DFT results

Fe (Fm-3m) by LDA → D(E) averaged from about 0.2 eV below to about 0.2 eV above EF 1.656 states/eV per atom, average electron speed at the Fermi level 3.712 10⁵ m/s
hexagonal ReB2 by r2SCAN → unit-cell parameter a 2.906 angstrom, c-axis lattice parameter 7.476 angstrom, crystal density 12.62 g/cm³, average nearest-neighbor distance 1.958 angstrom; vs experiment: a = 2.901, c = 7.482 Å (hexagonal ReB2 type, powder X-ray diffraction), density 12.669 g/cm³ (X-ray)
PbMg2SSe2 (P-3m1) by PET-OMAD-S (machine-learned potential) → atomic volume 22 Å3/atom
AlGa3P3N (R3m) by PBE (remark: doubtful: the gap is so narrow that the bands may be crossed or inverted) → computed minimum direct band gap 0.241 eV
PtPdGeSi (Pm) by LDA → unit-cell parameter a 5.650 angstrom, lattice parameter b 3.544 angstrom, c-axis lattice parameter 6.014 angstrom, crystal density 11.09 g/cm³, average nearest-neighbor distance 2.439 angstrom, conventional-cell β 90.01 °
ordered Al0.75Sc0.25N (P-43m), uniaxially strained by -1.6% along [110] by PET-MAD-S 1.6+D3(BJ) (machine-learned potential) → atomic volume 11 Å3/atom
MnNbSi2 (P2_1) by r2SCAN → total magnetic moment per atom 0.5 μB/atom
RhCuAl4 (P4/mmm) by PET-OMAD-S (machine-learned potential) → C44 49.50 GPa
gamma-CuI (F-43m) by LDA (remark: doubtful) → direction-averaged optical dielectric constant 6.814; vs experiment: electronic permittivity 5.5 (zincblende)
FeSbS2Se2 (P-6m2) by rVV10 (remark: not the ground state) → computed energy gap 0.0 eV
GaNbO4 (I-4m2) by PBEsol → crystal density 5.159 g/cm³, average nearest-neighbor distance 1.963 angstrom, unit-cell parameter a 3.812 angstrom, c-axis lattice parameter 10.04 angstrom, mean distance d_avg of the 6 nearest atoms from the Ga site 2.005 angstrom
BaTi2HfO6 (R32) by PBEsol → atomic volume 12 Å3/atom
ordered In0.5Ga0.5N (P-4m2) by PBEsol → lowest zone-centre optic mode frequency (negative when imaginary) 145.5 cm⁻¹
Cd6Se5Te (Cm), +2.25% biaxial strain in the (010) plane by MACE-MPA-0 (machine-learned potential) → energy relative to the unstrained structure 5.826 meV per atom, average of the two in-plane principal stresses (tension taken as positive) 1.335 GPa
hcp Ti, uniaxially strained by +1% along [1-100] by r2SCAN (remark: without LO-TO splitting) → highest phonon wavenumber at q = 0 (without LO–TO splitting) 170 cm⁻¹
ordered Hg0.5Zn0.5S (R3m), (11-20)-plane biaxial strain: -2.4% by PBEsol → atomic volume 22 Å3/atom
InScMn2O6 (P-3m1), spins ferromagnetic by PBE → total magnetic moment per atom 0.8 μB/atom
ordered HfSn0.5Si0.5O4 (I-4m2), (100)-plane biaxial strain: +2% by HSE06@PBE → computed energy gap 4.6 eV
HfWCSi (R3m), (0001)-plane biaxial strain: -0.8% by PET-MAD-S 1.6 (machine-learned potential) → energy relative to the unstrained structure 1.674 meV per atom, average of the two in-plane principal stresses (tension taken as positive) -2.370 GPa
ZrTi3MoN5 (R3m), -0.8% biaxial strain in the (0001) plane by PET-OMat-S (machine-learned potential) → atomic volume 10 Å3/atom
Co3Ge2 (P-6m2) by PET-OMat-S (machine-learned potential) → VRH shear modulus G 58.08 GPa, Young's modulus (Voigt–Reuss–Hill average) 155.2 GPa, C11 230.5 GPa, C12 127.7 GPa, C13 103.1 GPa, C33 294.3 GPa
VNi2AlO6 (R3) by PBE → formation energy per atom -1.8 eV/atom
GeSi2N4 (Pm), at 5 GPa by GFN1-xTB (tight binding) → atomic volume 11 Å3/atom
Li4GaH4 (I4/m) by PBEsol → atomic volume 10 Å3/atom
ordered W0.5Mo0.5O3, sheet, uniaxial strain of -2% in the sheet plane, transverse to the shortest primitive vector by PBE (remark: doubtful) → ionization energy 8.6 eV
MgZnO2 (P3m1), +1.2% uniaxial strain along [0001] by PBE → energy relative to the unstrained structure 0.614 meV per atom, longitudinal stress in uniaxial tension (+) or compression (−) 1.484 GPa
ordered Ga0.5Al0.5As (Pmc2_1) by PBEsol+D3(BJ) → atomic volume 22 Å3/atom
Y2TaNbO8 (C222), at 1.5 GPa by PBE → atomic volume 15 Å3/atom
Mo3ReS5Se3 (P3m1) by PBE+D3(BJ) → unit-cell parameter a 3.212 angstrom, c-axis lattice parameter 24.38 angstrom, crystal density 6.645 g/cm³, average nearest-neighbor distance 2.430 angstrom, minimum distance from S to its nearest neighbors 2.388 angstrom, maximum first-shell S–neighbour separation r_max 2.404 angstrom
cubic SrNbO3, -2.25% biaxial (110) strain at constant perpendicular cell length by PBEsol → D(E) averaged from about 0.2 eV below to about 0.2 eV above EF 0.219 states/eV per atom, energy relative to the unstrained structure 19.16 meV per atom, average of the two in-plane principal stresses (tension taken as positive) -10.91 GPa
CsLaS2 (R-3m), (0001)-plane biaxial strain: +3% by PBE → energy relative to the unstrained structure 12.88 meV per atom, average of the two in-plane principal stresses (tension taken as positive) 2.153 GPa
CuNbO3 (Cmcm) by PBEsol → computed energy gap 0.2 eV; vs experiment: CuNbO3 (C2/m): band gap 2.0 eV